* anti-CdI2-type Ti2O, +3% shear strain between [11-20] and [1-100]: GFN1-xTB (tight binding) (remark: without LO-TO splitting) highest-frequency Γ mode without LO–TO splitting 345 cm⁻¹
* La2PdZn in Amm2: rev-vdW-DF2 (remark: doubtful: it includes the strain energy of another functional's geometry) formation energy -0.54 eV atom⁻¹
* Co4Ga3Ge in P4/mmm, #123, +0.5% uniaxial strain along [110]: DFT-PBEsol lowest q = 0 optical phonon frequency ν_opt (minus sign if imaginary) 74.27 cm⁻¹
* SrCa2Cd in P4mm, #99: r²SCAN+SOC V/N 38.3 Å³ per atom
* SnHfSiGeO7 in P1, #1, -2.4% uniaxial strain along [001]: DFT-PBEsol E_strain 2.199 meV per atom, uniaxial stress (+ tensile, − compressive) -2.207 GPa
* PbB2SnO6 in R-3, #148, +3% uniaxial strain along [0001]: DFT-r2SCAN unit-cell edge length a 4.942 Å, c 17.44 Å, density ρ 5.989 g/cm³, average nearest-neighbor distance 1.566 Å, shortest B–X distance (X in the first shell) 1.376 Å, longest B bond length in the first coordination shell 1.376 Å
* Rb2AcYTe3S in Pm, #6: DFT-r2SCAN formation energy -1.79 eV atom⁻¹
* TiV2Ru in F-43m, at 3 GPa: DFT-PBEsol mean density of states in a window of roughly ±0.2 eV centred on EF 1.102 states/eV per atom, Fermi velocity averaged over the Fermi surface 3.918 10⁵ m/s
* CuCrSe2 in R3m, #160, at 10 GPa: HSE12 largest atomic spin magnetic moment 3.045 μ_B
* NaCdSb in P4/nmm, #129: DFT-PBEsol calculated Eg^dir 0.147 eV
* Hf3CN2 in Immm, #71: optB86b-vdW V/N 11.8 Å³ per atom
* Na2PbGeTe3Se in Cm, #8: DFT-PBEsol isotropic aggregate VP 2.361 km s⁻¹, transverse elastic wave velocity in the polycrystal 1.022 km s⁻¹, elastic Debye temperature θD 112.3 K
* MgZn3Te4 in P-4m2, #115: MS-B86bl calculated bandgap 1.58 eV [lab value: MgZn3Te4 (alloy, F-43m): band gap = 2.4 eV (UV-vis-NIR transmittance)]
* Co3SiAl2 in P4/mmm, #123: HSE12 (remark: doubtful) bulk modulus K 147 GPa
* BeZnB in F-43m, #216: vdW-DF2 bulk modulus K 117 GPa
* AlSe in P6_3/mmc, #194: rev-vdW-DF2 formation energy -0.45 eV atom⁻¹
* In2SnGeSe4 in P2/m: DFT-r2SCAN V/N 25.0 Å³ per atom
* L12 Ni3Ge in Pm-3m, +0.8% uniaxial strain along [111]: DFT-r2SCAN mean density of states in a window of roughly ±0.2 eV centred on EF 0.586 states/eV per atom, Fermi velocity averaged over the Fermi surface 1.512 10⁵ m/s, E_strain 0.666 meV per atom, uniaxial stress (+ tensile, − compressive) 2.377 GPa
* SbS2 in C2/m, #12, +0.5% biaxial strain in the (001) plane: HSE06+D3(BJ) (remark: without LO-TO splitting) highest-frequency Γ mode without LO–TO splitting 515 cm⁻¹
* SC16 GaAs in Pa-3, +3% uniaxial strain along [001]: SevenNet-l3i5 (machine-learned potential) lowest q = 0 optical phonon frequency ν_opt (minus sign if imaginary) 58.52 cm⁻¹
* AgCuAl2S4 in I-42m: DFT-r2SCAN unit-cell edge length a 5.307 Å, c 11.19 Å, density ρ 3.726 g/cm³, average nearest-neighbor distance 2.312 Å, mean bond length at the Al site for 4-fold coordination 2.279 Å
* Ta2V2GeSi in P4mm: DFT-PBEsol mean density of states in a window of roughly ±0.2 eV centred on EF 0.539 states/eV per atom
* Sr3Ca3Ga4As8 in C2, #5: r²SCAN+D3(BJ) harmonic average of the effective mass of holes over crystal directions 0.261 m0, formation energy referenced to the C2/c phases of Ca3Ga2As4 and Sr3Ga2As4 7.402 meV per atom
* VPd7 in I4/mmm, +2% uniaxial strain along [110], other dimensions held: GFN1-xTB (tight binding) (remark: without LO-TO splitting) highest-frequency Γ mode without LO–TO splitting 196 cm⁻¹
* Cs2BeO2 in I4/mmm: evGW@r²SCAN calculated Eg^dir 5.734 eV
* TaZrSi in Fmmm: PET-OMAD-S (machine-learned potential) bulk modulus K 153 GPa
* hexagonal LiO, +1.6% biaxial strain in the (10-10) plane: DFT-r2SCAN E_strain 1.641 meV per atom, mean in-plane stress (negative in compression) 2.902 GPa
* TiWCoCu in Pmmm, +2% uniaxial strain along [001]: DFT-r2SCAN (remark: without LO-TO splitting) highest-frequency Γ mode without LO–TO splitting 330 cm⁻¹
* Ta4Nb5 in P-3m1, #164, on the lattice of Ta4W5: DFT-PBEsol room-temperature resistivity 15.0 μΩ-cm
* Ge3Si in R3m, #160: GFN1-xTB (tight binding) V/N 23.7 Å³ per atom
* MgAl2O4 spinel: HSE06+BSE 589 nm refractive index with excitonic contributions included 1.776 [lab value: refractive index = 1.72 (mean index)]
* Rb4BeP2 in R-3m: revTPSS calculated bandgap 1.16 eV